{"compound": "LaZn3Si(100)", "space_group": "I4mm", "system": "thickness t = 4.2 Å", "method": "vdW-DF2", "D(E) averaged from about 0.2 eV below to about 0.2 eV above E_F [states/eV per atom]": 0.626}
{"compound": "SrGd2O4", "space_group": "Fd-3m", "method": "HSE06 hybrid DFT", "calculated widest band gap in the vicinity of the Fermi level [eV]": 4.863, "calculated energy of the lowest unoccupied state relative to the highest occupied state [eV]": 4.863, "maximum local spin moment [μB]": 6.932, "experiment": "SrGd2O4 (Pnma): ordered moment 6.8 μB (for Gd, 1.6 K, powder neutron diffraction)"}
{"compound": "BaTeSe", "space_group": "Imm2", "method": "r2SCAN meta-GGA", "a-axis lattice constant [Å]": 4.468, "lattice parameter b [Å]": 5.518, "unit-cell parameter c [Å]": 17.56}
{"compound": "Ge2SnF8", "space_group": "C2/m", "system": "sheet, 3 layers", "method": "HSE06 hybrid DFT", "ionization energy [eV]": 7.8}
{"compound": "Y3Co", "space_group": "Pnma", "system": "(001) surface, 9.3 Å film", "method": "HSE06 hybrid DFT", "vacuum work function [eV]": 3.3}
{"compound": "InAl2N2P", "space_group": "Cm", "system": "neutral vacant P site (next to 4 Al), 36-atom supercell, referenced to the pure elements", "method": "mBEEF", "remark": "doubtful: it includes the strain energy of another functional's geometry", "energy of formation [eV]": 3.5}
{"compound": "orthorhombic ruthenium diboride", "system": "substitutional Li impurity at the Ru site, substitution level 1/8", "method": "r2SCAN-L", "energy of substitution [eV]": 1.9}
{"compound": "MgTiCuIn", "system": "(110) film, about 11 Å thick, with Sn for the outermost In", "method": "GGA-PBEsol", "D(E) averaged from about 0.2 eV below to about 0.2 eV above E_F [states/eV per atom]": 0.769, "spin polarization near E_F [%]": -5.82, "maximum local spin moment [μB]": 0.471}
{"compound": "M-type LuTaO4", "space_group": "C2/c", "system": "Zn substituting for Ta, 1 in 4", "method": "GGA-PBEsol", "energy of substitution [eV]": 11.1}
{"compound": "Ba6GaBiSb", "space_group": "P-6", "method": "DFT-LDA", "D(E) averaged from about 0.4 eV below to about 0.4 eV above E_F [states/eV per atom]": 0.966}
{"compound": "La3Cu2", "space_group": "I4/mmm", "method": "GGA-PBEsol", "D(E) averaged from about 0.2 eV below to about 0.2 eV above E_F [states/eV per atom]": 1.112}
{"compound": "Ir3Zn", "space_group": "I4/mmm", "system": "(100) surface, 9.6 Å film", "method": "HSE06 hybrid DFT", "remark": "doubtful: it includes the strain energy of another functional's geometry", "surface formation energy [J/m2]": 2.8}
{"compound": "MoInO4", "space_group": "I41md", "method": "GGA-PBEsol", "magnetic moment per atom [μB/atom]": 0.2}
{"compound": "NbCo4Au", "space_group": "F-43m", "system": "neutral interstitial H atom, 24 atoms/cell", "method": "HSE06 hybrid DFT", "remark": "doubtful: the run may have ended in a false, metastable or unconverged electronic or spin state", "D(E) averaged from about 0.4 eV below to about 0.4 eV above E_F [states/eV per atom]": 0.307, "spin polarization near E_F [%]": -8.52, "net magnetic moment of the simulation cell (spin only) [μB]": 24.94, "maximum local spin moment [μB]": 2.064}
{"compound": "Li2CaAg2P2(10-11)", "space_group": "R-3m", "system": "thickness t = 3.6 Å", "method": "HSE12", "calculated energy gap [eV]": 0.7}
{"compound": "SrPdBi2O6", "space_group": "R3", "system": "substitutional Ba impurity at the Sr site, substitution level 1/4", "method": "HSE06 hybrid DFT", "remark": "doubtful: the cells may differ in a second way, such as a distortion that only some of them made, so their differences needn't come from the stated change", "calculated widest band gap in the vicinity of the Fermi level [eV]": 2.136, "calculated energy of the lowest unoccupied state relative to the highest occupied state [eV]": 2.136}